DFT results

When monoclinic Zr₂TiMoS₈ (P2/m, no. 10) (+1% uniaxial strain along [100]) is calculated with rev-vdW-DF2, the density of states within about 0.4 eV of the Fermi level is 0.406 states/eV per atom, the energy relative to the unstrained cell is 0.786 meV/atom and the uniaxial stress, positive in tension is 1.334 GPa. We ran EAM (force field) on hcp copper (P6₃/mmc, no. 194) (-1% biaxial strain in the (0001) plane) and found that its energy relative to the unstrained cell is 1.995 meV/atom and its mean in-plane stress, positive in tension is -2.768 GPa. We ran r2SCAN on GaScAl2O6 (Pmma) (Pmma order with 67% unlike pairs) and found that its mean electron mass is 0.50 m_e. We ran PBE on orthorhombic MgSO₄ (magnesium sulfate) (Cmcm, no. 63) (+5.4% shear strain between [010] and [100]) and found that its mean electron mass is 0.50 m_e. When a 2D sheet of VS₂ (vanadium disulfide) (+1% biaxial strain in its plane) is calculated with r2SCAN, the calculated band gap is 0.50 eV. We ran r2SCAN on trigonal WNbS₃Te (P3m1, no. 156) and found that its density of states within about 0.2 eV of the Fermi level is 0.611 states/eV per atom. When hexagonal HfZrFe₂Si₂ (P6̄2m, no. 189) is calculated with SevenNet-l3i5 (machine-learned potential), the shear modulus (Hill average) is 50.51 GPa, the Young's modulus (Hill average) is 138.6 GPa, the elastic constant C11 is 237.8 GPa, the elastic constant C12 is 142.3 GPa, the elastic constant C13 is 165.7 GPa and the elastic constant C33 is 203.2 GPa. We ran PET-OMat-S (machine-learned potential) on tetragonal Sr₂TiSnO₆ (I4/m, no. 87) (at 2.5 GPa) and found that its volume is 12.8 Å³/atom. When trigonal HfTiNbN₃ (P3m1, no. 156) (-2.4% biaxial strain in the (0001) plane) is calculated with PBEsol, the volume is 10.2 Å³/atom. When orthorhombic Ba₂OBr₂ (Ibam, no. 72) is calculated with PBE (remark: doubtful: it includes the strain energy of another functional's geometry), the energy of formation is -2.49 eV/atom. We ran PBEsol on orthorhombic Zn₃PAs (Cmme, no. 67) (at 16 GPa) and found that its density of states within about 0.2 eV of the Fermi level is 0.162 states/eV per atom. We ran PW91 on rhombohedral HfAlC₂ (R3̄m, no. 166) and found that its calculated band gap is 0.00 eV. When a 2D sheet of Zr₂Sn₂TeS₃Se₄ is calculated with PBE, the mean distance to the nearest neighbour is 2.593 Å, the height between the outermost atoms is 3.361 Å, the lattice constant a is 7.560 Å, the lattice constant b is 13.73 Å and the mean distance from the Zr site to its 6 nearest neighbours is 2.699 Å. We ran PBE on rhombohedral CuAgBr₂ (R3m, no. 160) and found that its calculated smallest direct gap is 0.432 eV. We ran PBEsol on α-quartz silica (-2% biaxial strain in the (0001) plane) (remark: without LO-TO splitting) and found that its top optical phonon is 1136 cm-1. Experimentally, unstrained SiO2 (P3221) has a highest zone-centre phonon of 1157 cm⁻¹ (1.5 K, infrared reflectivity fit). We ran PBEsol on HfOS (P213) (+1.5% biaxial strain in the (001) plane) and found that its hole mass (harmonic mean over directions) is 0.600 m_e, its energy relative to the unstrained cell is 4.655 meV/atom and its mean in-plane stress, positive in tension is 3.444 GPa. When trigonal Ge₂Ga₂O₅ (P3̄m1, no. 164) is calculated with PBE, the mean electron mass is 0.21 m_e. When monoclinic TaNb₅N₆ (C2/m, no. 12) (+2% biaxial strain in the (001) plane) is calculated with PET-MAD-S 1.6 (machine-learned potential), the energy relative to the unstrained cell is 13.04 meV/atom and the mean in-plane stress, positive in tension is 9.107 GPa. We ran PBE+U on rhombohedral PbFe₃Mn₄O₁₂ (R3̄, no. 148) and found that its volume is 10.8 Å³/atom. When rhombohedral TiWN₂ (R3̄m, no. 166) is calculated with PET-OMAD-S (machine-learned potential), the energy of formation is -1.00 eV/atom. When monoclinic CoNi₇Si₃Ge (Pm, no. 6) (+1.2% uniaxial strain along [001]) is calculated with RPBE, the density of states within about 0.4 eV of the Fermi level is 0.451 states/eV per atom. We ran PBEsol on BaTeO3 (P21/m) and found that its volume is 18.1 Å³/atom. As measured, it has a volume of 18.76 Å³/atom (diffraction). When cubic KSrTiBiO₆ (F4̄3m, no. 216) is calculated with SevenNet-0 (machine-learned potential), the energy of formation is -2.11 eV/atom. When tetragonal Ge₃Si (P4̄m2, no. 115) (+4.5% shear strain between [100] and [001]) is calculated with PBEsol, the energy relative to the unstrained cell is 8.832 meV/atom and the shear stress is 2.786 GPa.